Simulation summary

Task: estimate the PET-MAD-S 1.6 (machine-learned potential) result for Ge7Si3 (R3m, no. 160) (remark: without LO-TO splitting).
Answer: highest optical phonon frequency at Γ 477 1/cm

Q: What does SevenNet-0+D3(BJ) (machine-learned potential) give for GeSi2N4 (Pm, no. 6) (uniaxial [100] strain of +3%)?
A: The mean atomic volume is 11 Å³ per atom.

Task: estimate the WC result for IrCo3 (P-6m2, no. 187) ((0001) plane strained biaxially by -1%).
Answer: magnetization M 1.2 μB per atom

Task: estimate the DFT-PBE result for Li2AgF3 (C2/m, no. 12).
Answer: a-axis lattice constant 5.431 Å, cell parameter along the b axis 9.439 Å, unit-cell edge length c 5.493 Å, ρ_calc 4.435 g/cm^3, average nearest-neighbor distance ⟨dNN⟩ 2.068 Å and lattice angle β of the conventional cell 108.1 degrees

Q: What does PET-MAD-S 1.6 (machine-learned potential) give for ScAlN2 (P3m1, no. 156)?
A: The mean atomic volume is 12 Å³ per atom.

Q: What does LAK give for Y6ScAlN8 (P2/m, no. 10) (remark: doubtful)?
A: The me* is 0.26 m0.

Task: estimate the MACE-MPA-0 (machine-learned potential) result for Ni5CuBi2 (Amm2, no. 38).
Answer: softest optical mode frequency at q = 0 (negative if unstable) 69.57 1/cm

Task: estimate the DFT-PBE result for a 2D sheet of tungsten(IV) sulfide.
Answer: work function 5.6 eV

Q: What does WC give for magnesium titanium trioxide (Pm-3m, no. 221) (remark: doubtful)?
A: The mh* (harmonic average over directions) is 1.405 m0.

Task: estimate the DFT-PBE result for Ni3Sn4 (C2/m, no. 12) ((001) plane strained biaxially by +1%).
Answer: a-axis lattice constant 12.43 Å, cell parameter along the b axis 4.142 Å, unit-cell edge length c 5.229 Å, ρ_calc 8.321 g/cm^3, average nearest-neighbor distance ⟨dNN⟩ 2.616 Å and shortest Sn–X distance (X in the first shell) 2.570 Å
As measured, Ni3Sn4 (C2/m) has a = 12.214, b = 4.06, c = 5.219 Å (diffraction, on the paper's own axes). As measured, unstrained Ni3Sn4 (C2/m) has a density of 8.65 g/cm³ (298 K).

Task: estimate the DFT (LDA) result for a 2D sheet of chromium ditelluride (uniaxial ε = +0.8% along the shortest lattice translation).
Answer: work function 5.3 eV

Q: What does DFT (LDA) give for wurtzite zinc monoselenide?
A: The Voigt–Reuss–Hill shear modulus is 24.90 GPa, the E_VRH is 66.71 GPa, the C11 is 104.4 GPa, the C12 is 56.53 GPa and the C13 is 44.26 GPa.
Experimentally, ZnSe (F-43m) has a shear modulus of 28.9 GPa (polycrystal, ultrasonic pulse-echo overlap) and a Young's modulus of 75.4 GPa (polycrystal, ultrasonic pulse-echo overlap).

Task: estimate the DFT-PBE result for Mn2HF (P-4m2, no. 115) (remark: doubtful).
Answer: E_f -0.5 eV per atom

Task: estimate the DFT-PBE result for ZrSe (P63/mmc, no. 194).
Answer: average DOS within approximately ±0.2 eV of the Fermi level 0.337 states/eV per atom and mean Fermi velocity ⟨vF⟩ 4.354 10⁵ m/s

Q: What does DFT-PBEsol give for HfGeSi2O8 (Imm2) (at 10 GPa)?
A: The me* is 0.42 m0.

Task: estimate the rVV10 result for TaMoSe3Te (P3m1, no. 156).
Answer: E_f -0.5 eV per atom

Task: estimate the DFT-PBEsol result for InAlAsBi (R3m, no. 160).
Answer: mean atomic volume 30 Å³ per atom

Task: estimate the CHGNet 0.3.0+D3(BJ) (machine-learned potential) result for arsenic(III) selenide (C2/m, no. 12) (uniaxial [001] strain of -1%) (remark: doubtful: it relaxed to a cell whose proportions differ from the given one's by over 8%).
Answer: E_strain 0.108 meV per atom and axial stress under uniaxial loading (tensile positive) -0.107 GPa

Q: What does rev-vdW-DF2 give for TiPtSe4 (P-3m1, no. 164) ((0001) plane strained biaxially by -2%)?
A: The mean atomic volume is 21 Å³ per atom.

Q: What does revPBE give for Pb2GeSn (P3m1, no. 156)?
A: The average DOS within approximately ±0.2 eV of the Fermi level is 0.226 states/eV per atom.

Q: What does DFT-HSE06 give for ZrTiS3Se (P3m1, no. 156) (under +3.6% shear between [1-100] and [0001])?
A: The computed Eg^dir is 0.951 eV.

Q: What does DFT-PBEsol give for LuInAl2O6 (Cm) (on the lattice of ScInAl2O6)?
A: The average nearest-neighbor distance ⟨dNN⟩ is 1.827 Å and the Lu-site bond length averaged over the 6 nearest neighbours is 2.164 Å.

Q: What does DFT-r2SCAN give for SrTlMnO3 (Cmce)?
A: The magnetization M is 0.7 μB per atom.

Q: What does HSE06@PBE give for AlAsO4 (P3121)?
A: The computed band-gap energy is 5.9 eV.

Q: What does optB88-vdW give for iridium disulphide (P63/mmc, no. 194) (remark: doubtful: it includes the strain energy of another functional's geometry)?
A: The energy difference ΔE with respect to the Pnma phase is 517.1 meV per atom.

Task: estimate the GFN1-xTB (tight binding) result for W3ReS8 (P-6m2, no. 187) (at 1.5 GPa) (remark: doubtful: it relaxed to a cell whose proportions differ from the given one's by over 8%).
Answer: average DOS within approximately ±0.4 eV of the Fermi level 0.200 states/eV per atom

Task: estimate the MACE-MPA-0 (machine-learned potential) result for Y3AlO6 (Cm, no. 8).
Answer: E_f -3.4 eV per atom

Task: estimate the DFT-r2SCAN result for Sr2HfGeO6 (Fm-3m, no. 225).
Answer: E_f -3.2 eV per atom

Q: What does DFT-PBE give for Sn4Hf3GeN8 (Pm) (+1% biaxial strain in the (100) plane, other dimensions held)?
A: The computed Eg^dir is 1.763 eV.

Task: estimate the DFT-r2SCAN result for HfWTi2O8 (Imm2).
Answer: magnetization M 0.2 μB per atom

Task: estimate the DFT-PBEsol result for zirconium titanate (I-4m2, no. 119).
Answer: ρ_calc 4.400 g/cm^3, average nearest-neighbor distance ⟨dNN⟩ 1.980 Å, a-axis lattice constant 3.887 Å, unit-cell edge length c 10.15 Å and Zr-site bond length averaged over the 6 nearest neighbours 2.074 Å
When ZrTiO4 (orthorhombic, Pbcn) is measured, the density is 5.15 g/cm³ (theoretical density from unit cell).

Q: What does DFT (LDA) give for InGaSSe (Pm, no. 6) (uniaxial [100] strain of +0.75%)?
A: The computed band-gap energy is 0.4 eV.